Simulation summary

| Crystal | Symmetry | Case | Functional | Volume [Å³ per atom] | experimental value |
|---|---|---|---|---|---|
| double perovskite Ba2NiMoO6 | - | - | PBEsol | 12.8 | volume 13.03 Å³/atom (diffraction) |
| InAl2Sb3 (indium aluminum antimonide) | Imm2 | - | PBEsol | 31.0 | - |
| Sn3SSe2 | Immm | - | PBE | 26.8 | - |
| 4H diamond (carbon) | - | - | Tersoff (force field) | 5.7 | C (Fd-3m): volume 5.67 Å³/atom (323 K, diffraction) |
| magnesium germanium nitride | P21/c | - | SevenNet-0 (machine-learned potential) | 12.6 | - |
| purple plague (AuAl2) | Fm-3m | -1% strain applied along the [111] axis | PBEsol | 17.9 | unstrained AuAl2 (Fm-3m): volume 18.00 Å³/atom (diffraction) |
| IrNi3GeSi3 | Pm | - | PBE | 13.2 | - |
| NaLiY2S4 (sodium lithium yttrium sulfide) | Cm | - | r²SCAN | 21.4 | - |
| Sr4PdPb | Pmn21 | -1.2% uniaxial strain along [010] | PET-MAD-S 1.6 (machine-learned potential) | 35.7 | - |
| ordered Ga0.5Al0.5 | Cmmm | - | LDA | 16.7 | - |
| Li2BiNbO6 (lithium bismuth niobium oxide) | Amm2 | +1.5% strain applied along the [010] axis | PBE | 15.5 | - |
| intermetallic CoAuCu | P3m1 | at 2.5 GPa | PBE | 13.8 | - |
| Ba2TiRuO6 | P4/mmm | - | CHGNet 0.3.0 (machine-learned potential) | 13.2 | - |
| KLiTa2O6 | Pmm2 | +1.6% uniaxial strain along [010] | PBE | 13.1 | - |
| niobium arsenide | I41md | - | r²SCAN | 17.6 | volume 17.39 Å³/atom (diffraction) |
| Li3OCl | Pm-3m | - | PBEsol | 11.6 | - |